Calculated properties

Within HSE06+D3, B2BrI5 (Pm) (at 8 GPa) is found to have a longest Br–neighbour distance in the first coordination sphere of 1.881 Å and a relative volume variation of -38.40 %.
Within DFT-r2SCAN, Al$_2$Zn$_2$La (P4/mmm) is found to have a ρλ product along [001] of 25.65 10⁻¹⁶ Ω m².
Within DFT-r2SCAN, GaIn$_5$As$_2$Sb$_4$ (C2) (+1.5% biaxial strain in the (001) plane) is found to have a calculated band gap of 0.00 eV.
LiTlZrF6 (P312) (+3% biaxial strain in the (0001) plane, other dimensions held) was studied in DFT-r2SCAN, where its static dielectric constant equals 11.4.
Within TASK, ordered ZnS$_{0.5}$Se$_{0.25}$Te$_{0.25}$ (Cm) is found to have an orientationally averaged effective hole mass (harmonic average) of 0.431 m_e.
Within evGW0@r2SCAN, GaCdInF$_6$ (P312) (+1.2% biaxial strain in the (0001) plane) is found to have a calculated band gap of 5.69 eV.
TaHf$_2$Si$_6$ (C222) was studied in SevenNet-0 (machine-learned potential), where its formation energy equals -0.51 eV atom⁻¹.
NiMo (Pmma) was studied in HISS, where its DOS near E$_F$ (about ±0.2 eV) equals 0.554 states/eV per atom and its mean Fermi velocity ⟨v$_F$⟩ equals 4.620 10⁵ m/s.
Within DFT-r2SCAN, BiSeO (I4/mmm) is found to have a lowest zone-centre optic mode frequency (negative when imaginary) of 50.72 cm⁻¹.
Within DFT-r2SCAN, GaNi$_4$Nb (C2/m) is found to have a shortest Ni–neighbor distance in the first coordination shell of 2.522 Å and a longest Ni–neighbour distance in the first coordination sphere of 2.737 Å.
Re$_2$NiO$_8$ (P-3m1) was studied in r2SCAN+rVV10+SOC, where its magnetic moment equals 0.18 μ_B/atom.
Heusler GaMnCo$_2$ (+0.8% uniaxial strain along [110]) was studied in DFT-HSE06, where its magnetic moment equals 1.87 μ_B/atom. Experiment gives unstrained GaMnCo2 (L21 full Heusler (Cu2MnAl type), Fm-3m) a saturation moment per atom of 1.012 μB (magnetometry).
Within DFT-r2SCAN, ordered BeSiP$_{1.5}$Sb$_{0.5}$ (C2) is found to have a CBM effective mass of 0.29 m_e.
Within TPSS, ordered Sn$_{0.2}$Ge$_{0.4}$Si$_{0.4}$ (Cm) (remark: doubtful: it includes the strain energy of another functional's geometry) is found to have a formation energy of 0.08 eV atom⁻¹.
Within HISS, Pb3SnS4 (C2/m) is found to have a calculated band gap of 0.63 eV.
BaPdSi2 (R-3m) was studied in DFT-PBEsol, where its C13 equals 41.94 GPa, its C33 equals 105.2 GPa, its C44 equals 44.46 GPa, its direction-averaged ω$_p$ equals 4.133 eV, its intraband plasma frequency ω$_p$ (E ∥ ab) equals 4.646 eV and its ω$_p$ ∥ c equals 2.841 eV.
Na$_3$HF$_2$ (P-3m1) was studied in DFT (LDA), where its formation energy equals -2.01 eV atom⁻¹.
Within DFT-PBEsol, Ga$_2$ZnTe$_4$ (P-42m) is found to have a lowest zone-centre optic mode frequency (negative when imaginary) of 52.19 cm⁻¹.
GeSe (R-3m) was studied in rVV10, where its lowest zone-centre optic mode frequency (negative when imaginary) equals 53.08 cm⁻¹.
Within DFT-r2SCAN, SnInAg$_{10}$ (C2/m) (-1.5% biaxial strain in the (001) plane) is found to have a cell volume per atom of 18.0 Å³ per atom.
MoSi (Pm-3m) was studied in LAK, where its cell volume per atom equals 14.2 Å³ per atom.
ordered In$_{0.8}$Ga$_{0.2}$P$_{0.2}$As$_{0.8}$ (Imm2) (-2.4% uniaxial strain along [010], other dimensions held) was studied in PET-OMat-S (machine-learned potential), where its lowest zone-centre optic mode frequency (negative when imaginary) equals 43.10 cm⁻¹.
Within PET-MAD-S 1.6+D3(BJ) (machine-learned potential), AgCuGa2STe3 (Cm) (remark: without LO-TO splitting) is found to have a highest optical phonon frequency at Γ of 308 cm⁻¹.
Within DFT-r2SCAN, W6SiAs (Pm-3) is found to have a crystallographic density D$_x$ of 16.59 g cm⁻³, an average nearest-neighbor distance ⟨d$_{NN}$⟩ of 2.530 Å, a lattice parameter along the a axis of 4.942 Å and a mean bond length between the W site and its 14 nearest neighbours of 2.872 Å.
TiCoSi (P-62m) (-1.2% uniaxial strain along [11-20]) was studied in OFR2, where its cell volume per atom equals 12.5 Å³ per atom.
Bi$_2$O$_3$ (R-3c) was studied in optPBE-vdW, where its cell volume per atom equals 16.8 Å³ per atom. When Bi2O3 (P-421c) is measured, the volume is 16.88 Å³/atom (diffraction).
MoPt2-type Pt$_2$W (+2% biaxial strain in the (001) plane) was studied in EAM (force field), where its energy difference ΔE with respect to the unstrained lattice equals 9.035 meV atom⁻¹ and its average in-plane stress (σ$_{xx}$ + σ$_{yy}$)/2 (tensile > 0) equals 4.344 GPa.
Within DFT-HSE06, SnGe3STe3 (Pm) (remark: doubtful) is found to have a CBM effective mass of 0.19 m_e.
Within DFT-PBEsol, SiC (C2/m) (-2.4% uniaxial strain along [100]) is found to have an energy difference ΔE with respect to the unstrained lattice of 7.982 meV atom⁻¹ and a uniaxial normal stress (compression negative) of -9.875 GPa.
WMoC2 (Pmm2) was studied in MACE-MPA-0 (machine-learned potential), where its lowest zone-centre optic mode frequency (negative when imaginary) equals 148.8 cm⁻¹.
Au$_2$PtMg$_3$ (P4/mmm) was studied in DFT-PBEsol (remark: without LO-TO splitting), where its highest optical phonon frequency at Γ equals 296 cm⁻¹.
Within DFT-PBEsol, LuBrI$_2$ (P2$_1$/m) (on the lattice of LaBrI2) (remark: without LO-TO splitting) is found to have a highest optical phonon frequency at Γ of 132 cm⁻¹.